Simulation summary

SrBaZr2O6 (Pmm2) by HSE06@PBE -> calculated band-gap energy 5.15 eV
orthorhombic SnO (tin oxide) (Pmn2_1), -1% (010) biaxial strain by rVV10 -> average volume per atom 19.3 Å³/atom; vs measured: unstrained SnO (P4/nmm): volume 17.48 Å³/atom (diffraction)
orthorhombic BeCdSeS (Pmm2) by DFT (PBEsol) -> a-axis length 3.751 Å, b-axis lattice constant 3.830 Å, c-axis lattice parameter 5.679 Å, theoretical density 4.731 g cm⁻³, mean distance to the closest neighbouring atom 2.274 Å
rhombohedral Li7NbO6 (lithium niobium oxide) (R3), +1% (10-10) biaxial strain by DFT (PBEsol) -> hole effective mass (harmonic mean over directions) 1.216 m₀, strain energy per atom 0.801 meV atom⁻¹, mean in-plane stress σ_∥ (positive = tensile) 1.809 GPa
BaSrF2Cl2 (Imma), -1% uniaxial strain along [010] by PET-MAD-S 1.6 (machine-learned potential) -> strain energy per atom 0.392 meV atom⁻¹, stress along the uniaxial loading direction (positive for tension) -0.588 GPa
monoclinic K2SnCl6 by HSE06@PBE -> calculated min. direct gap 4.223 eV
rhombohedral ordered GaP0.8As0.2 (R3m), +3% [0001]/[1-100] shear strain by DFT (PBE) -> calculated band-gap energy 1.06 eV; vs measured: unstrained GaP0.8As0.2 (alloy, F-43m): band gap 2.2 eV (300 K)
1T-SnSe2 by DFT-LDA -> average volume per atom 24.5 Å³/atom; vs measured: volume 25.64 Å³/atom (diffraction)
trigonal La2YLuO6 (lanthanum yttrium lutetium oxide) (P3m1), -3% (0001) biaxial strain by DFT (PBE) -> CBM effective mass 1.62 m₀
hexagonal intermetallic Mn3Sn (P6_3/mmc), +0.5% (0001) biaxial strain by MACE-MPA-0 (machine-learned potential) -> strain energy per atom 0.467 meV atom⁻¹, mean in-plane stress σ_∥ (positive = tensile) 0.985 GPa
Zr4Al2SbP (Pm), +3% biaxial strain in the (001) plane, other dimensions held by r2SCAN meta-GGA -> near-Fermi-level density of states (DOS, window half-width ≈ 0.2 eV) 0.316 states/eV per atom
orthorhombic Fe4TeSO12 (Cmmm) by PET-OMat-S (machine-learned potential) -> average volume per atom 10.4 Å³/atom
Ag2InGaTe4 (I-4) by DFT (PBEsol) -> calculated band-gap energy 0.19 eV; vs measured: AgGa0.5In0.5Te2 (alloy, I-42d): band gap 1.16 eV (film, 295 K, optical absorption edge)
rhombohedral ordered Mg0.2Cd0.4Zn0.4S (R3m) by DFT (PBE) -> CBM effective mass 0.17 m₀
rhombohedral CsBiO2 (cesium bismuth oxide) (R-3m) by PBE+D3(BJ) -> CBM effective mass 0.32 m₀
orthorhombic Ta2O5 (tantalum oxide) (Cmmm), +0.5% (001) biaxial strain by DFT (PBEsol) -> calculated min. direct gap 2.729 eV; vs measured: unstrained Ta2O5 (Amm2): band gap 4.0 eV (powder, diffuse reflectance)
monoclinic InSc2BN4 (Cm), -0.75% (010) biaxial strain by DFT (PBEsol) -> lowest zone-center optical phonon frequency (negative if imaginary) -465.1 1/cm
PtRu3GeSi3 (Pm) by PET-OMat-S (machine-learned potential) -> average volume per atom 14.3 Å³/atom
trigonal TiSnS (titanium tin sulfide) (P3m1) by DFT (PBEsol) -> a-axis length 3.255 Å, c-axis lattice parameter 6.204 Å, theoretical density 5.796 g cm⁻³, mean distance to the closest neighbouring atom 2.548 Å
zinc blende GaN (F-43m) by DFT (PBEsol) (remark: without LO-TO splitting) -> highest phonon wavenumber at q = 0 (without LO–TO splitting) 537 1/cm; vs measured: highest zone-centre phonon 552 cm⁻¹
monoclinic Pt3NiSi4 (platinum nickel silicide) (P2_1/m) by PET-OMat-S (machine-learned potential) (remark: without LO-TO splitting) -> highest phonon wavenumber at q = 0 (without LO–TO splitting) 411 1/cm
trigonal AlBNAs (P3m1) by LAK -> hole effective mass (harmonic mean over directions) 0.310 m₀
fresnoite-type Sr2TiSi2O8 by rigid-ion Morse (force field) -> average volume per atom 13.8 Å³/atom; vs measured: volume 13.38 Å³/atom (293 K, diffraction)
ScGaN2 (P3m1), +2% biaxial strain in the (11-20) plane by DFT (PBE) (remark: doubtful) -> hole effective mass (harmonic mean over directions) 1.007 m₀
trigonal ordered PtS0.25Se0.75Te (P3m1), ε = +2% along [0001], all other strain components zero by PBE+D3(BJ) -> mean distance to the closest neighbouring atom 2.603 Å, d_min(Se–first shell) 2.556 Å, longest center-to-vertex distance in the Se coordination polyhedron 2.584 Å
rhombohedral PbSrF4 (lead strontium fluoride) (R-3m) by PW91 -> average volume per atom 17.2 Å³/atom
InAlNSb (Pm), -0.8% biaxial strain in the (001) plane by PBE+D3(BJ) -> a-axis length 5.649 Å, b-axis lattice constant 3.182 Å, c-axis lattice parameter 8.886 Å, theoretical density 5.774 g cm⁻³, mean distance to the closest neighbouring atom 2.193 Å, d_min(N–first shell) 1.866 Å
cubic Zr6Ni16SiAs6 (Fm-3m) by DFT (PBE) -> average volume per atom 13.5 Å³/atom
rhodochrosite (MnCO3) (R-3c), -0.5% (10-10) biaxial strain by DFT (PBE) (remark: doubtful) -> hole effective mass (harmonic mean over directions) 3.504 m₀
trigonal ordered HgS0.5Se0.25Te0.25 (P3m1) by DFT (PBE) (remark: without LO-TO splitting) -> highest phonon wavenumber at q = 0 (without LO–TO splitting) 245 1/cm
monoclinic Pb3HfTi2O9 (lead hafnium titanium oxide) (Cm) by PBE+rVV10L (remark: doubtful: it includes the strain energy of another functional's geometry) -> formation energy from the elements -2.46 eV per atom
cubic SiO2 (Fd-3m), +2% (110) biaxial strain by PET-OMAD-S+D3(BJ) (machine-learned potential) -> average volume per atom 17.4 Å³/atom; vs measured: unstrained SiO2 (Fd-3m): volume 15.04 Å³/atom (diffraction)